DFT results

SnIn₂ (P3̄m1, #164) | r2SCAN+rVV10 | volume 26.2 Å³ per atom
Ti2SiO5 (I41/amd) | r²SCAN | volume 11.6 Å³ per atom
Al₁₆Ba₈O₃₁ (P1, #1) | r²SCAN | volume 15.0 Å³ per atom
Ir₂CdO₄ (Fd3̄m, #227) | r²SCAN | volume 12.6 Å³ per atom
SnAgCu₃P₁₀ (R3m, #160) | HSE | volume 19.4 Å³ per atom
Al₉Co₃Nd₂ (Cmcm, #63) | r²SCAN | volume 16.1 Å³ per atom
AuSiAs (R3m) | r²SCAN | volume 22.6 Å³ per atom
Ta₂AgKO₆ (R32, #155) | r²SCAN | volume 12.5 Å³ per atom
V₁₂Ir₈Rh₃AlO₄₈ (C2/m, #12) | r2SCAN+U | volume 12.1 Å³ per atom
SnY₃LaSb₃ (Pm3̄m, #221) | r²SCAN | volume 31.4 Å³ per atom
Au₂BeSiTe₄ (I4̄, #82) | r²SCAN | volume 27.5 Å³ per atom
InPtTe (Pbca, #61) | r2SCAN+rVV10 | volume 22.8 Å³ per atom
chalcopyrite CuAlS2 (I-42d) | r²SCAN | volume 18.4 Å³ per atom [experiment: volume = 18.38 Å³/atom (diffraction)]
BeB₃₈As₃₈Te (P3, #143) | HSE | volume 13.8 Å³ per atom
delafossite AgLuO₂ (R3̄m, #166) | r2SCANh | volume 15.6 Å³ per atom
In₄GeS₈ (F4̄3m, #216) | r2SCAN+rVV10 | volume 22.5 Å³ per atom
W₇GeSi₄ (P4/nmm, #129) | r²SCAN | volume 14.6 Å³ per atom
TlInF6 (Pmn21) | r²SCAN | volume 12.0 Å³ per atom
Hf2BeAs2 (P63/mmc) | r²SCAN | volume 16.7 Å³ per atom
SrLi₂SiTe₄ (I4̄2m, #121) | HSE06+D3 | volume 27.7 Å³ per atom
Al₃AgTl₂Si₃O₁₂ (P6₃, #173) | r²SCAN | volume 14.9 Å³ per atom
MgTe₂ (Pnnm, #58) | r2SCAN+rVV10 | volume 30.0 Å³ per atom [experiment: MgTe2 (Pa-3): volume = 28.89 Å³/atom (diffraction)]
In₂Cd₃HgAs₂S₄ (P1, #1) | HSE | volume 26.7 Å³ per atom
Cu₄Pd₂Sr₃As₆ (I4̄m2, #119) | r²SCAN | volume 19.2 Å³ per atom